DFT results

DFT-LDA run on B6P5As (space group No. 8) (remark: doubtful: it includes the strain energy of another functional's geometry) finished: ΔHf = -0.37 eV atom⁻¹
MACE-MPA-0 (machine-learned potential) run on Sr2RhMnN (space group P4/mmm) finished: lowest optical phonon frequency at Γ (imaginary shown as negative) = 27.28 cm^-1
r²SCAN run on FeNi3B4 (space group No. 25) (remark: doubtful: it includes the strain energy of another functional's geometry) finished: ΔHf = -0.24 eV atom⁻¹
GGA-PBEsol run on ordered CuSn0.5Si0.5Br6 (space group No. 2) finished: density of states N(E) averaged over approximately EF ± 0.4 eV = 0.357 states/eV per atom
GGA-PBEsol run on dicalcium stannate (Ca2SnO4) (space group No. 55), +1.5% (001) biaxial strain finished: strain energy per atom = 4.322 meV per atom, average in-plane stress (tensile positive) = 3.695 GPa
r²SCAN run on L10 CoPt, +3.38% shear deformation between [100] and [001] finished: magnetization M = 1.22 Bohr magnetons per atom [experiment: unstrained CoPt (P4/mmm): net moment 1.2 μB/atom]
GGA-PBEsol run on SmAg2Zn (space group No. 15) finished: a-axis length = 5.412 Å, b lattice parameter = 12.93 Å, unit cell dimension c = 5.347 Å, theoretical density = 8.752 g/cm³, mean NN distance = 2.745 Å, conventional-cell β = 118.9 degrees
r2SCAN+D3(BJ)-ATM run on C28H12F4N4O2S2 (space group No. 2) (remark: doubtful) finished: conduction-band effective mass = 1.91 mₑ
HSE06+D3 run on monochlorogermane (GeH3Cl) (space group No. 36), pressure: 1 GPa finished: lowest optical phonon frequency at Γ (imaginary shown as negative) = 54.57 cm^-1
HSE run on Ag2SbOF5 (space group No. 44) finished: theoretical density = 4.181 g/cm³, mean NN distance = 1.974 Å, b lattice parameter = 7.777 Å, average distance from the Sb site to its 6 nearest neighbors = 1.923 Å
GGA-PBEsol run on Au2CdSiSeTe3 (space group No. 1) finished: theoretical density = 7.126 g/cm³, mean NN distance = 2.538 Å, a-axis length = 7.092 Å, b lattice parameter = 7.139 Å, unit cell dimension c = 9.256 Å, first-shell ⟨d⟩ at the Cd site = 2.869 Å
r2SCAN+D3(BJ) run on HfS2Br2 (space group No. 12), +1.5% (001) biaxial strain finished: volume = 26.4 A^3/atom
PBEsol+DMFT run on CoPtRh3Al3 (space group No. 99) finished: maximum PM-phase persistent d-shell moment = 0.190 Bohr magnetons, maximum instantaneous local moment of a d shell = 1.327 Bohr magnetons, mass enhancement m*/m = 1.190
GGA-PBEsol run on Mo2IrAg2Pt3 (space group No. 25) finished: density of states N(E) averaged over approximately EF ± 0.2 eV = 0.926 states/eV per atom
HSE06+D3 run on C6F8O4 (space group P-1), +3% uniaxial strain along [100] finished: a-axis length = 4.616 Å, b lattice parameter = 5.266 Å, unit cell dimension c = 9.943 Å, theoretical density = 2.103 g/cm³, mean NN distance = 1.302 Å, minimum first-shell coordination distance d_min of O = 1.195 Å
v2-sregTM run on CoPt4Fe3 (space group No. 139) (remark: not the ground state) finished: maximum local spin moment = 3.106 Bohr magnetons